DFT results

We ran rigid-ion Morse (force field) on BaSrTi2O6 (Fm-3m) and found that its volume is 12.5 Å³ per atom.
When pyrochlore Ti$_{2}$Yb$_{2}$O$_{7}$ (+4.5% biaxial strain in the (001) plane) is calculated with PBEsol, the volume is 11.9 Å³ per atom. As measured, unstrained Ti2Yb2O7 (Fd-3m) has a volume of 11.48 Å³/atom (293 K, diffraction).
We ran SevenNet-l3i5 (machine-learned potential) on TaHfLi$_{2}$ (Pmm2) and found that its volume is 18.8 Å³ per atom.
We ran rVV10 on Ge$_{2}$SbInTe$_{5}$ (P3m1) (-2.4% biaxial strain in the (0001) plane) and found that its volume is 30.7 Å³ per atom.
When V$_{2}$HgP$_{4}$O$_{14}$ (P$\bar{1}$) (-3% biaxial strain in the (010) plane) is calculated with PBE (remark: doubtful), the volume is 12.4 Å³ per atom. Experiment gives unstrained V2HgP4O14 (P-1) a volume of 12.29 Å³/atom (diffraction).
When NbGaO$_{4}$ (P2/m) is calculated with PBE+D3(BJ), the volume is 12.5 Å³ per atom. In experiments on NbGaO4 (C2), the volume is 12.59 Å³/atom (diffraction).
We ran PBEsol on Al$_{4}$Cu$_{3}$LiO$_{8}$ (C2) and found that its volume is 11.3 Å³ per atom.
When SnSiO4 (P21) (at 2.5 GPa) is calculated with rigid-ion Morse (force field) (remark: doubtful: it relaxed to a cell whose proportions differ from the given one's by over 8%), the volume is 11.4 Å³ per atom.
When AlTiC$_{2}$ (P4/mmm) is calculated with r2SCAN, the volume is 10.0 Å³ per atom.
We ran r2SCAN on NbZrSrKO$_{6}$ (P4/nmm) (+1.5% biaxial strain in the (001) plane) and found that its volume is 13.9 Å³ per atom.
When AlNi (R$\bar{3}$m) (-0.8% biaxial strain in the (0001) plane) is calculated with PET-OMat-S (machine-learned potential), the volume is 12.4 Å³ per atom. As measured, unstrained AlNi (Pm-3m) has a volume of 11.96 Å³/atom (diffraction).
We ran MACE-MPA-0+D3(BJ) (machine-learned potential) on chalcopyrite MgSiN$_{2}$ (+1% uniaxial strain along [001]) and found that its volume is 10.6 Å³ per atom.
When Ca$_{2}$OCl$_{2}$ (Cmmm) is calculated with LDA, the volume is 19.1 Å³ per atom.
We ran r2SCAN on HfSi (Cmmm) and found that its volume is 17.5 Å³ per atom. As measured, HfSi (Pnma) has a volume of 16.97 Å³/atom (diffraction).
We ran rigid-ion Morse (force field) on rutile-type ZrO$_{2}$ (-1.2% biaxial strain in the (100) plane) and found that its volume is 12.7 Å³ per atom. As measured, unstrained ZrO2 (P21/c) has a volume of 11.73 Å³/atom (298 K, diffraction).
We ran PET-OMat-S (machine-learned potential) on W$_{4}$Ti (Fmmm) and found that its volume is 16.2 Å³ per atom.